Simulation summary

rVV10 predicts that hP12-WB2 has a bulk modulus B0 of 317 GPa. Measurements on it find a bulk modulus of 349 GPa (powder, ultrasonic). HSEsol gives cyanospinel K2Hg(CN)4 a bulk modulus B0 of 16 GPa. PBEsol, Reuss's bound, as under hydrostatic pressure predicts that delafossite PdCrO2 has a bulk modulus B0 of 164 GPa. SCAN gives B2 TmZn a bulk modulus B0 of 73 GPa. In experiments on it, the bulk modulus is 70.7 GPa (300 K). HSEsol gives Mg7Si4O14(OH)2 (space group C2) a bulk modulus B0 of 151 GPa. In the lab, Mg1.75SiH0.5O4 (alloy, wadsleyite, Imma) shows a bulk modulus of 153 GPa (single crystal, hydrous; K0' fixed at 4, single-crystal X-ray diffraction). vdW-DF3-opt2 gives the rhenium boride ReB4 (space group P6_3/mmc, No. 194) a bulk modulus B0 of 315 GPa. vdW-DF3-opt2 gives α-Fe2O3 a bulk modulus B0 of 175 GPa. In experiments on Fe2O3 (R-3c), the bulk modulus is 207 GPa (hematite). vdW-DF2 predicts that hexagonal CrH (space group P63/mmc) has a bulk modulus B0 of 215 GPa. Experiment gives it a bulk modulus of 248 GPa (298 K, DAC XRD compression). MS2, Reuss's bound, as under hydrostatic pressure predicts that delafossite CuCrO2 has a bulk modulus B0 of 156 GPa. As measured, it has a bulk modulus of 156.7 GPa (powder, high-pressure X-ray diffraction). DFT (PBE) gives chalcopyrite CuGaSe2 (space group I-42d, No. 122) a bulk modulus B0 of 60 GPa. In the lab, it shows a bulk modulus of 71 GPa (chalcopyrite). rVV10 predicts that rhombohedral Bi (space group R-3m, No. 166) has a bulk modulus B0 of 33 GPa. Experimentally, it has a bulk modulus of 31 GPa (polycrystal). HSEsol predicts that alpha-Cr has a bulk modulus B0 of 110 GPa. In experiments on Cr (Im-3m), the bulk modulus is 160 GPa (298 K). HSE06+D3 predicts that rutile-type FeF2 (remark: D3 may have made this false) has a bulk modulus B0 of 109 GPa. Measurements on FeF2 (P42/mnm) find a bulk modulus of 100 GPa. r2SCAN0 predicts that wurtzite InN (space group P6_3mc, No. 186) has a bulk modulus B0 of 155 GPa. Experimentally, InN (P63mc) has a bulk modulus of 140 GPa (wurtzite, X-ray). r2SCAN+rVV10 predicts that otavite (CdCO3) has a bulk modulus B0 of 111 GPa. Experiment gives it a bulk modulus of 97 GPa (calcite structure, powder, 300 K, high-pressure energy-dispersive XRD). HSEsol gives Tl (space group P63/mmc) a bulk modulus B0 of 38 GPa. Measurements on it find a bulk modulus of 35.9 GPa (hcp).